DFT results

Within PET-OMat-S (machine-learned potential), Ti₂Rh₄NiPd in Cmmm, No. 65 is found to have a frequency of the lowest Γ-point optical mode (negative values denote imaginary frequencies) of 108.6 1/cm.

Within SevenNet-l3i5 (machine-learned potential), Cr3Nb7 in C2/m (remark: doubtful: it relaxed to a cell whose proportions differ from the given one's by over 8%) is found to have an atomic volume of 16.8 A^3/atom.

Within GGA-PBEsol, UCuAs₂ in P4/nmm, No. 129 is found to have an elastic stiffness coefficient c13 of 89.94 GPa, an elastic stiffness coefficient c33 of 132.1 GPa, an elastic stiffness coefficient c44 of 71.08 GPa, a maximum spin magnetic moment on a single atom of 1.835 μ_B, a Poisson's ratio (Voigt–Reuss–Hill average) of 0.284 and a polycrystalline longitudinal elastic wave velocity v_l of 4.268 km/s.

Within HSE06+D3, C₅H₅Cl₃Zr in P2₁/m, No. 11 (1.5 GPa) is found to have a calculated electronic band gap of 4.49 eV.

YCdAsO in P4/nmm was studied in LDA+SOC, where its calculated electronic band gap equals 0.71 eV.

Within PET-OMat-S (machine-learned potential), NiCr2TiSe6 in R3 is found to have a frequency of the lowest Γ-point optical mode (negative values denote imaginary frequencies) of 80.47 1/cm.

nitrogen in P6₃/mmc, No. 194 was studied in DSH, where its calculated minimum direct energy gap equals 14.84 eV. As measured, N2 (Pa-3) has an optical gap of 8.5 eV (film, 6 K, VUV absorption).

nickel phosphorus trisulfide in C2/m, No. 12 was studied in mBJ, where its maximum spin magnetic moment on a single atom equals 1.515 μ_B. In the lab, it shows an ordered moment of 1.05 μB (monoclinic layered honeycomb, for Ni, quoted from earlier experiment).